First-principles data

With DFT (LDA), we obtain for Ba2GeTe3 (P-3m1, no. 164) a Debye temperature Θ_D from the average sound velocity of 198.9 K.
Calculations on HgZn4SSe4 (I-4m2) with DFT-PBEsol yield a Debye temperature Θ_D from the average sound velocity of 243.9 K.
Calculations on BaRhO6Br (P312) with DFT-PBEsol yield a Debye temperature Θ_D from the average sound velocity of 382.2 K.
Calculations on PbZnTe2 (P4/mmm, no. 123) with SOGGA yield a Debye temperature Θ_D from the average sound velocity of 185.7 K.
With DFT-HSE06, we obtain for SrSn2Te3 (P-3m1, no. 164) a Debye temperature Θ_D from the average sound velocity of 213.1 K.
Calculations on Ca2MgRh2 (Immm) with DFT-PBEsol yield a Debye temperature Θ_D from the average sound velocity of 297.9 K.
Calculations on SrPb2Te3 (P-3m1, no. 164) with DFT-r2SCAN yield a Debye temperature Θ_D from the average sound velocity of 186.5 K.
Calculations on Cu2Au3Sb (Cmmm, no. 65) with HSE12s yield a Debye temperature Θ_D from the average sound velocity of 172.5 K.
Calculations on Ba2TlNbO6 (Fm-3m, no. 225) with MACE-MPA-0 (machine-learned potential) yield a Debye temperature Θ_D from the average sound velocity of 362.6 K.
Calculations on Cu2PbTe3 (Imm2) (at 2 GPa) with DFT-PBEsol yield a Debye temperature Θ_D from the average sound velocity of 148.8 K.
Calculations on TiOsFeAl (F-43m) with DFT-PBEsol yield a Debye temperature Θ_D from the average sound velocity of 458.6 K.
Calculations on Ta5V3N8 (Amm2, no. 38) with DFT-r2SCAN yield a Debye temperature Θ_D from the average sound velocity of 659.9 K.
Calculations on NbGa (Pnma, no. 62) with HISS yield a Debye temperature Θ_D from the average sound velocity of 464.6 K.
Calculations on Sr4AuHg3 (Pmm2, no. 25) with DFT-PBEsol (remark: doubtful: it relaxed to a cell whose proportions differ from the given one's by over 8%) yield a Debye temperature Θ_D from the average sound velocity of 125.6 K.
Calculations on MoNbAs3 (C2/m) with DFT-PBEsol yield a Debye temperature Θ_D from the average sound velocity of 366.1 K.
With DFT-r2SCAN, we obtain for La4In5S13 (Pbam, no. 55) a Debye temperature Θ_D from the average sound velocity of 257.1 K.
Calculations on ZnHfNbC (P2/m, no. 10) (same cell size and shape as MgHfNbC) with DFT-PBEsol yield a Debye temperature Θ_D from the average sound velocity of 321.1 K.
Calculations on NbAs (Cmcm, no. 63) with DFT-r2SCAN yield a Debye temperature Θ_D from the average sound velocity of 444.3 K. Experimentally, NbAs (Weyl semimetal phase, I41md) has a Debye temperature of 450 K (single crystal, calorimetric, thermal relaxation calorimetry).
With DFT-r2SCAN, we obtain for NaCaSbCl6 (P312) a Debye temperature Θ_D from the average sound velocity of 203.0 K.
With MACE-MPA-0 (machine-learned potential), we obtain for VCu3 (P63/mmc, no. 194) (remark: not the ground state) a Debye temperature Θ_D from the average sound velocity of 354.1 K.
Calculations on Hg3STe2 (C2, no. 5) (ordered C2 structure with 48% unlike-atom pairs) with MACE-MPA-0 (machine-learned potential) yield a Debye temperature Θ_D from the average sound velocity of 110.4 K.
With DFT-PBEsol, we obtain for SrMg2NiF8 (P2/m, no. 10) a Debye temperature Θ_D from the average sound velocity of 429.8 K.
With EAM (force field), we obtain for hcp Al a Debye temperature Θ_D from the average sound velocity of 448.7 K. Experiment gives Al (Fm-3m) a Debye temperature of 428 K (low-temperature value).
Calculations on WRu6Ti5 (Cmmm, no. 65) with DFT-PBEsol yield a Debye temperature Θ_D from the average sound velocity of 458.4 K.